First-principles data

formula; symmetry; case; theory; remark; result; lab value
BaSiO3; #221; lattice parameters set to SrSiO3 values; HSE06; -; "mean nearest-neighbor separation 1.976 Å; mean distance between the barium site and the 12 closest atoms 2.580 Å"; -
CdZn2HgSe3Te; #8; -; LDA; doubtful: it includes the strain energy of another functional's geometry; enthalpy of mixing ΔH_mix from the Cm end members CdZn3Se3Te and CdHg3Se3Te 0.974 meV per atom; -
Sr2Ca2Zn2BiAs3; Cm; -; r2SCAN; -; "density 5.127 g/cm³; mean nearest-neighbor separation 2.802 Å; a 17.25 Å; b-axis length 4.374 Å; cell length c 7.041 Å; interaxial angle β in the conventional cell 90.47 °"; -
Rb2ThCl4IBr; #8; -; PBEsol; doubtful; CBM effective mass 6.75 m0; -
NaGaSTe; #9; -; HSE06; -; calculated VBM–CBM gap 2.94 eV; -
Sr2CdB2O6; #12; -; HISS; -; CBM effective mass 0.47 m0; -
Rb2ZrClI2Br3; #42; -; PBEsol; doubtful; CBM effective mass 1.21 m0; -
beta-cristobalite-type GeO2; #122; -; PET-OMat-S (machine-learned potential); -; V/N 16.7 A^3/atom; GeO2 (P42/mnm): volume = 9.21 Å³/atom (diffraction)
BeHg2Zn2Se5; #119; uniaxially strained by +2.4% along [100], zero transverse strain; r2SCAN+rVV10; -; calculated VBM–CBM gap 0.69 eV; -
CrB4; #71; +0.8% [100] uniaxial strain; PBEsol; -; V/N 7.3 A^3/atom; unstrained CrB4 (Immm): volume = 7.45 Å³/atom (diffraction)
Sr2CaZn3; #123; -; SevenNet-0 (machine-learned potential); -; bulk modulus B0 25 GPa; -
PCl3; #173; -; PBEsol+D3(BJ); -; bulk modulus B0 9 GPa; -
AgO2F6; #2; at 1 GPa; HSE06+D3(BJ); doubtful: the cell isn't fully relaxed; calculated VBM–CBM gap 2.71 eV; -
InGa2AlSbAs3; #38; -; PET-MAD-S 1.6 (machine-learned potential); -; "polycrystalline shear modulus in the Voigt-Reuss-Hill approximation 32.29 GPa; Hill-averaged Young's modulus 81.80 GPa; highest Γ-point phonon frequency of the simulation cell 321.4 1/cm; enthalpy of mixing ΔH_mix from the Amm2 end members InGa2AlSb4 and InGa2AlAs4 37.15 meV per atom; polycrystalline Poisson's ratio ν (Hill average) 0.267; Vickers hardness (empirical model) 4.876 GPa"; -
Rh5Pt; #123; -; r2SCAN; -; electronic density of states near the Fermi level (within about 0.2 eV) 1.348 states/eV per atom; -
r-BN; R3m; +3% uniaxial strain along [11-20]; r2SCAN+rVV10; -; "a 2.509 Å; cell length c 9.684 Å; density 2.302 g/cm³; mean nearest-neighbor separation 1.445 Å; smallest first-neighbour distance of boron 1.445 Å; maximum distance from B to its first-shell neighbors 1.470 Å"; "unstrained BN (r-BN, R3m): a = 2.504, c = 10.01 Å; unstrained BN (rhombohedral, R3m): density = 2.25 g/cm³"